Computed values

Na2Ti3O7 (space group No. 11) was studied in BEEF-vdW, where its volume equals 12.5 Å³/atom. Experimentally, Na2Ti3O7 (P21/m) has a volume of 12.16 Å³/atom (diffraction).